Computed values

rhombohedral B2PSb in R3m; PBE+D3; atomic volume: 14.8 A^3/atom
rock-salt CdS in Fm-3m; GGA-PBEsol; polycrystalline longitudinal sound velocity: 4.713 km s⁻¹; polycrystalline shear wave velocity: 2.502 km s⁻¹; Debye temperature (elastic): 307.8 K; vs experimental value: CdS (P63mc): longitudinal speed of sound 4.25 km/s (single crystal, low temperature, resonant Brillouin scattering), Debye temperature 215 K (from elastic constants, low-temperature limit, T = 0); CdS (wurtzite, P63mc): transverse speed of sound 1.84 km/s
GaAl2P2As in I-4m2; GGA-PBE; polycrystalline shear wave velocity: 3.693 km s⁻¹; Debye temperature (elastic): 436.3 K
zinc-blende BeSe in F-43m; PET-OMAD-S (machine-learned potential) (remark: without LO-TO splitting); highest phonon wavenumber at q = 0 (without LO–TO splitting): 507 1/cm; vs experimental value: BeSe (F-43m): highest zone-centre phonon 501 cm⁻¹ (film, Raman scattering)
tetragonal In2GaP2As in I-4m2; GGA-PBEsol; calculated minimum direct band gap: 0.381 eV
rhombohedral GeTe, -3% uniaxial deformation along [1-100]; GGA-PBEsol; atomic volume: 25.9 A^3/atom; vs experimental value: unstrained GeTe (Fm-3m): volume 27.16 Å³/atom (diffraction)
cristobalite-type BPO4 in I-4, (100) in-plane biaxial strain of -1.5%; optB88-vdW; calculated minimum direct band gap: 7.792 eV
GaBP2 in P-4m2; GLLB-SC; average electron effective mass: 0.26 m0